Hf3Zr4N7 in C2/m, no. 12 by PBE → cell volume per atom 11.9 A^3/atom
GeSnC2 in R3m by r2SCAN+rVV10 → cell volume per atom 13.8 A^3/atom
TaRu3 in Pm-3m, no. 221 by PBEsol → cell volume per atom 14.3 A^3/atom
TiV2NbO8 in C2/m, no. 12 by PBE → cell volume per atom 10.8 A^3/atom
Sr4AuInN2 in Amm2, no. 38, uniaxial strain ε = +1.2% along [100] by PBEsol → cell volume per atom 24.3 A^3/atom
Sn2Si3C4Ge in R3m, no. 160, external pressure of 4.5 GPa by rev-vdW-DF2 → cell volume per atom 14.2 A^3/atom
HfRuSi in F-43m, no. 216 by PBEsol → cell volume per atom 17.8 A^3/atom
TiO2 in C2221 by LDA → cell volume per atom 23.6 A^3/atom; vs experiment: TiO2 (P42/mnm): volume 10.41 Å³/atom (diffraction)
bismuth oxyselenide (Bi2O2Se) in I4/mmm, no. 139 by WC → cell volume per atom 18.3 A^3/atom; vs experiment: volume 18.49 Å³/atom (diffraction)
HfNbCN in P-6m2, no. 187 by r2SCAN → cell volume per atom 13.5 A^3/atom
HgGeSe2 in Pmn2_1, no. 31, biaxial ε∥ = +2.4%, (001) plane by PET-MAD-S 1.6+D3(BJ) (machine-learned potential) (remark: doubtful: it relaxed to a cell whose proportions differ from the given one's by over 8%) → cell volume per atom 25.7 A^3/atom
orthorhombic barium diiodide by PBEsol+D3(BJ) → cell volume per atom 38.5 A^3/atom; vs experiment: volume 42.18 Å³/atom (diffraction)
Ta in Fm-3m by AM05 → cell volume per atom 18.2 A^3/atom; vs experiment: Ta (P-421m): volume 18.44 Å³/atom (295 K, diffraction)
LiRh2As in Fm-3m, no. 225, external pressure of 12 GPa by r2SCAN → cell volume per atom 12.2 A^3/atom
magnesium monoxide (MgO) in P4_2/mnm, no. 136 by PET-OMat-S (machine-learned potential) → cell volume per atom 12.8 A^3/atom; vs experiment: MgO (Fm-3m): volume 9.33 Å³/atom (298 K, diffraction)
Hf2TiVO8 in Cm, no. 8, biaxial ε∥ = +2%, (100) plane by PBEsol → cell volume per atom 13.2 A^3/atom